Simulation summary

With DFT (PBEsol), we obtain for SnPb5Te6 [P-31m] (remark: without LO-TO splitting) a maximum zone-center phonon frequency (no LO-TO splitting) of 108 cm⁻¹.
Calculations on AgCuHgSnS4 [I-4] ((100) biaxial strain, ε = +0.5%) with MACE-MPA-0 (machine-learned potential) (remark: without LO-TO splitting) yield a maximum zone-center phonon frequency (no LO-TO splitting) of 302 cm⁻¹.
With MACE-MPA-0 (machine-learned potential), we obtain for ordered Ba0.8Sr0.2O [I4/m] (remark: without LO-TO splitting) a maximum zone-center phonon frequency (no LO-TO splitting) of 285 cm⁻¹.
With PET-OMAD-S (machine-learned potential), we obtain for Mg4Pt2GaSi [P-6m2] (remark: without LO-TO splitting) a maximum zone-center phonon frequency (no LO-TO splitting) of 326 cm⁻¹.
Calculations on chalcopyrite CuInSe2 [I-42d] (at 4 GPa) with r2SCAN meta-GGA (remark: without LO-TO splitting) yield a maximum zone-center phonon frequency (no LO-TO splitting) of 232 cm⁻¹. When CuInSe2 (I-42d) at ambient pressure is measured, the highest zone-centre phonon is 212 cm⁻¹ (unpolarised far-infrared reflectivity).
With optB88-vdW, we obtain for cinnabar-type mercury telluride (shear strain of +2.4% between the [11-20] and [0001] directions) (remark: without LO-TO splitting) a maximum zone-center phonon frequency (no LO-TO splitting) of 158 cm⁻¹. In the lab, HgTe (zinc blende, F-43m) shows a highest zone-centre phonon of 116 cm⁻¹ (film, 1.5 K, resonant Raman scattering).
Calculations on sulfur trioxide [P21/c] with optPBE-vdW (remark: without LO-TO splitting) yield a maximum zone-center phonon frequency (no LO-TO splitting) of 1405 cm⁻¹.
Calculations on YMn2Ga2C [P4/mmm] (under uniaxial strain of -3% in the [100] direction, other dimensions fixed) with DFT (PBEsol) (remark: without LO-TO splitting) yield a maximum zone-center phonon frequency (no LO-TO splitting) of 711 cm⁻¹.
With HSE06 hybrid DFT, we obtain for CdCrF6 [R-3] (in the unit cell of ZnCrF6) (remark: without LO-TO splitting) a maximum zone-center phonon frequency (no LO-TO splitting) of 660 cm⁻¹.
With DFT (PBEsol), we obtain for Sc2Ag3 [I4/mmm] (remark: without LO-TO splitting) a maximum zone-center phonon frequency (no LO-TO splitting) of 232 cm⁻¹.
Calculations on Pb2CdSnTe4 [P4mm] (-2.4% equibiaxial strain in (110), other strain components zero) with r2SCAN meta-GGA (remark: without LO-TO splitting) yield a maximum zone-center phonon frequency (no LO-TO splitting) of 132 cm⁻¹.
Calculations on Rb2LiIrCl6 [I4/m] with HSE06 hybrid DFT (remark: without LO-TO splitting) yield a maximum zone-center phonon frequency (no LO-TO splitting) of 334 cm⁻¹.
Calculations on Ba3MgO [Pm-3m] ((001) biaxial strain, ε = +1%) with DFT-LDA (remark: without LO-TO splitting) yield a maximum zone-center phonon frequency (no LO-TO splitting) of 182 cm⁻¹.
Calculations on Ba2Y2O5 [C2/m] (under uniaxial strain of -4.5% in the [100] direction, other dimensions fixed) with DFT (PBEsol) (remark: without LO-TO splitting) yield a maximum zone-center phonon frequency (no LO-TO splitting) of 534 cm⁻¹.
Calculations on kesterite Cu2ZnGeS4 [I-4] (+1% biaxial strain in the (100) plane) with r2SCAN meta-GGA (remark: without LO-TO splitting) yield a maximum zone-center phonon frequency (no LO-TO splitting) of 363 cm⁻¹.
Calculations on GaSF [R3m] (under 2 GPa) with CHGNet 0.3.0+D3(BJ) (machine-learned potential) (remark: without LO-TO splitting) yield a maximum zone-center phonon frequency (no LO-TO splitting) of 636 cm⁻¹.